Ba₃La₈AuF₃₂ (space group Cm) by DFT (PBEsol) => volume 15 Å³ per atom
wurtzite MgTe (space group P6₃mc) by r2SCAN+rVV10 => volume 33 Å³ per atom [measured: volume 33.00 Å³/atom (diffraction)]
2H-GdI₂ by r2SCAN+rVV10 => volume 36 Å³ per atom
BiMg8Sc15O32 (space group R-3m), no spin by r2SCAN0 => volume 12 Å³ per atom
Zr23NbN12 (space group Pmm2) by r2SCAN meta-GGA => volume 16 Å³ per atom
Li₃Mn₃Ti₂O₁₀ (space group P-1) by r2SCAN+U => volume 10 Å³ per atom
In₂AlP₃ (space group I-4m2) by r2SCAN+rVV10 => volume 24 Å³ per atom
Pd₂Sc₂O₇ (space group Fd-3m), non-spin-polarized by HSE06 hybrid DFT => volume 11 Å³ per atom